Simulation summary

crystal, symmetry, system, method, volume [Å³ per atom], experiment
pyrochlore Sc2Si2O7, Fd-3m, at 2 GPa, DFT-PBEsol, 9, Sc2Si2O7 (C2/m) at ambient pressure: volume = 11.47 Å³/atom (diffraction)
tantala (Ta₂O₅), #65, pressure: 1.5 GPa, DFT (r2SCAN), 14, Ta2O5 (Pmmm) at ambient pressure: volume = 12.73 Å³/atom (diffraction)
Pt₃Pd₃GeSi₂, #189, -, r²SCAN+SOC, 15, -
CaIn₂TiO₆, #146, -, MS-PBEl, 13, -